Simulation summary

PBEsol run on rhombohedral Mg2Cd2HgS5 (R3m, No. 160), (11-20) surface, 4.1 Å thick film finished: E_vac − E_VBM = 6.01 eV
MACE-MPA-0 (machine-learned potential) run on cubic MnFePdSi (F-43m, No. 216) finished: formation enthalpy = -0.26 eV per atom
PBE run on MoN (P63/mmc), C substituting for N, 1 in 16 finished: energy of substitution = 0.20 eV
r²SCAN run on monoclinic Ni3In2Sb2 (C2/m, No. 12), (001) surface, 9.9 Å thick film finished: surface energy per unit area = 0.67 J/m2
revPBE+D3(BJ) run on monoclinic Zn2GeP2Cl2 (C2, No. 5), sheet, 1-layer (remark: doubtful) finished: E_vac − E_VBM = 4.85 eV
PBEsol run on galena (PbS) (Fm-3m, No. 225) finished: arithmetic mean of the Voigt and Reuss shear moduli = 32.08 GPa, Hill-averaged Young's modulus = 81.56 GPa, C11 = 144.6 GPa, C12 = 16.78 GPa, C44 = 19.44 GPa, polycrystalline Poisson's ratio ν (Hill average) = 0.271; vs experiment: shear modulus = 27.9 GPa (isotropic average of measured elastic constants), Young's modulus = 70.2 GPa (300 K, from measured sound speeds, ultrasonic pulse-echo), C11 = 127 GPa (rock salt, 300 K), C12 = 29.8 GPa (cubic), C44 = 24.8 GPa (cubic), Poisson's ratio = 0.28 (rock salt, ultrasonic sound velocity)
PBEsol run on zabuyelite (Li2CO3) (C2/c, No. 15), (001) surface, 8.7 Å thick film (remark: doubtful: it includes the strain energy of another functional's geometry) finished: surface energy per unit area = 0.32 J/m2
PBE run on NiAgCu2 (P-3m1), (10-10) surface, 6.9 Å film finished: electronic DOS in a window of about ±0.2 eV centered on the Fermi energy = 0.724 states/eV per atom